Calculated properties

Formula; Symmetry; lab value; Theory; Result
bismuth scandate (BiScO3); C2/c; BiScO3 (C2): volume = 13.73 Å³/atom (diffraction); r2SCAN+rVV10; volume 13.6 Å³ per atom
MgMoN2; P63/mmc; -; rev-vdW-DF2; formation energy -1.06 eV per atom
cadmium indium selenide (CdIn2Se4); I-42m; -; r2SCAN+rVV10; volume 28.4 Å³ per atom
LaHfSbO6; P312; -; r2SCANh; magnetic moment 0.00 μB per atom